DFT results

| crystal | space group | functional | average volume per atom [Å³ per atom] | observed |
|---|---|---|---|---|
| AgKH2 | R3m | vdW-DF3-opt2 | 14.2 | - |
| Sn5Ge4Si3 | P3m1 | PET-OMat-S (machine-learned potential) | 27.9 | - |
| Bi2Te2S | C2/m | LDA | 29.9 | Bi2Te2S (R-3m): volume = 32.29 Å³/atom (diffraction) |
| TaWAu8 | Cmmm | PET-MAD-S 1.6 (machine-learned potential) | 17.4 | - |